First-principles data

crystal, space group, lab value, theory, volume [Å³ per atom]
Y4Po3Te, "Pm-3m, no. 221", -, rev-vdW-DF2, 31
PdPt2Al, "P4/mmm, no. 123", -, MACE-MPA-0 (machine-learned potential), 15
NiCu2, "P-3m1, no. 164", -, MS-B86bl, 11
VMoPd, "P4/nmm, no. 129", -, SevenNet-0 (machine-learned potential), 15
Mn3Co, "Fm-3m, no. 225", -, PET-OMat-S (machine-learned potential), 12
Ag3AsSe4, "Pmn2_1, no. 31", -, PET-OMat-S (machine-learned potential), 27
Nb2TaMo6, C2/m, -, DFT (PBEsol), 16
W8Cr, I4/mmm, -, hybrid DFT (HSE06), 15
Si2GeO6, "C2, no. 5", -, MACE-MPA-0 (machine-learned potential), 14
SrFeN2, "P2_1/c, no. 14", -, DFT (r2SCAN), 14
RuCoZn6, "Pmm2, no. 25", -, DFT (PBEsol), 13
TaNbRh6Co6Al2, "Imm2, no. 44", -, MACE-MPA-0 (machine-learned potential), 13
Sr3Pd3GaSn2, "Amm2, no. 38", -, hybrid DFT (HSE06), 24
Be2Ge2PSbAs2, P1, -, DFT (PBEsol), 20
AgCuAlGaSe2Te2, "C2, no. 5", -, DFT (PBEsol), 26
Li2UN2, "P-3m1, no. 164", -, PET-OMat-S (machine-learned potential), 12
Ti2Al5, "C2/m, no. 12", -, EAM (force field), 16
WS2, "R-3m, no. 166", WS2 (R3m): volume 17.74 Å³/atom (diffraction), r²SCAN+D3(BJ), 18
La2InGe2, "P4/mbm, no. 127", -, hybrid DFT (HSE06), 26
VNi4Al, "C2/m, no. 12", -, hybrid DFT (HSE06), 11
Cu4Cd2HfSnS8, Amm2, -, DFT (r2SCAN), 21
Cu2HgSiSeTe3, Cm, -, PET-OMat-S (machine-learned potential), 27
AgCd2AlS4, I-42m, -, r²SCAN+D3(BJ)-ATM, 23
Cu7PtAu, "Imm2, no. 44", -, DFT (r2SCAN), 13
VPd, "P4/nmm, no. 129", -, DFT (r2SCAN), 14
HfV3N4, "Pm-3m, no. 221", -, DFT (PBEsol), 9
Ru2InPb3, Fmmm, -, GAM, 25
MgCdSeTe, "Cc, no. 9", -, r²SCAN+D3(BJ)-ATM, 30
Rb3AuSn4, "Pmmn, no. 59", -, DFT (PBEsol), 38
CsRb3Sr4Sb4, "I4mm, no. 107", -, DFT (r2SCAN), 47
tetragonal YNbO4, -, YNbO4 (C2/c): volume 12.22 Å³/atom (diffraction), DFT (PBEsol), 12
Ti4Ir2Ru, "P-1, no. 2", -, DFT (PBEsol), 14